DFT results

crystal	space group	system	method	remark	result	expt.
Al2V3O6	Fddd, No. 70	-	r²SCAN+U	-	energy of formation -2.58 eV per atom	-
Zr6AlGe	P-1	no spin	r2SCAN	-	energy of formation -0.42 eV per atom	-
FeScGeSe5	P-1, No. 2	-	r²SCAN+rVV10	-	energy of formation -0.78 eV per atom	-
TiRu3O6	R3, No. 146	compare: mixture	PBEsol	-	volume in PBEsol 10.17 Å³ per atom; formation energy in PBEsol -1.397 eV per atom	-
MgInSi	P21/c, No. 14	-	r2SCAN	-	volume 22.2 Å³ per atom	-
Ru2IrO5	C2/c, No. 15	-	r2SCAN	-	net moment 0.00 μB per atom	-
NaIn3	Pnma	(102) surface	r2SCAN	-	surface energy 0.41 J/m²	-
Cs3Sb2Br9	P-3m1, No. 164	start: r²SCAN	G0W0@r²SCAN	-	least direct gap by G0W0 from r2SCAN 3.27 eV; excess of the least direct gap over the band gap by G0W0 from r2SCAN 0.12 eV	optical gap 2.3 eV (powder)
Cs15Bi(PO4)4Se4	P1, No. 1	-	r2SCAN	-	net moment 0.00 μB per atom	-
CuHgF7	P-1, No. 2	-	r2SCAN	-	bulk modulus 20 GPa	-
Li2MgIn2VO6	C2/m, No. 12	start: HSE06	DFT (HSE06)	-	band gap of the HSE06 run from which G0W0 starts 1.39 eV	-
MgCrF7	Imma, No. 74	-	r²SCAN+U	the crystal is unstable	energy to give off F2 0.38 eV per molecule	-
skutterudite CoAs3	Im-3	-	r2SCAN	-	volume 17.2 Å³ per atom	volume 17.20 Å³/atom (diffraction)
Li16Ba3Te11	P4/mmm	-	r²SCAN+rVV10	-	volume 25.6 Å³ per atom	-
SiO2	Cmc21, No. 36	-	derived from the RPA on the volume (on r²SCAN's orbitals)	-	density by the RPA 2.05 g/cm³	SiO2 (amorphous, fused quartz): density 2200 kg/m³ (298 K)
RbKMnV2O7	P42/mnm	-	r²SCAN+U	-	shear modulus 16 GPa; Young's modulus 43 GPa	-
TaFe2	P63/mmc, No. 194	-	r2SCAN	-	density 12.00 g/cm³; cohesive energy 5.85 eV/atom; states at Fermi level 0.842 per eV per atom	-
Ni2Al2O5	P-1, No. 2	-	r²SCAN+U	-	energy of formation -2.42 eV per atom	-
W7Ge3	P-3m1, No. 164	-	r2SCAN	-	volume 18.6 Å³ per atom	-
In12P10S3	Cc	-	r²SCAN+rVV10	-	density 4.58 g/cm³; energy above competing phases 18 meV/atom; cohesive energy 3.48 eV/atom	-
CaAl2HfO6	Pbcn, No. 60	-	r2SCAN	-	volume 12.4 Å³ per atom	-
Mn2WN3(001) surface	Cm, No. 8	-	r2SCAN	-	surface energy 0.99 J/m²	-
Mn4Pd3Pt	I4/mmm, No. 139	-	r2SCAN	-	largest atomic moment 4.10 μB; magnetisation 0.00 T; size of the spin polarisation at Fermi level 0.00 %; lead of parallel spins over the best other order -168 meV per magnetic atom	-
Mg3B2I12	P-3, No. 147	-	r2SCAN	-	energy of formation -0.70 eV per atom	-
LiAgGeO2	P1	-	r2SCAN	-	volume 11.3 Å³ per atom	-
beta-TeO3	-	-	r²SCAN+rVV10	-	bulk modulus 119 GPa	-
Sc3InSe6	P3m1	-	r²SCAN+rVV10	-	energy of formation -1.59 eV per atom	-
C3HBN	P-3m1, No. 164	-	diffusion Monte Carlo on cohesion (with LDA's fixed nodes)	-	cohesive energy by diffusion Monte Carlo 6.57 eV per atom	-
Ni2SnRuO6	P21/m, No. 11	-	r²SCAN+U+rVV10	the magnetic order is undecided	largest atomic moment 1.65 μB; magnetisation 0.00 T; size of the spin polarisation at Fermi level 0.00 %	-
trirutile-type NiTa2O6	-	-	r2SCAN	-	bulk modulus 210 GPa	-
CoAlS3	Pnma, No. 62	-	HSE06	-	calculated band gap 2.44 eV	-
Bi2FeMoO7	Cc, No. 9	-	HSE06	-	mean altermagnetic splitting in HSE06 0.234 eV	-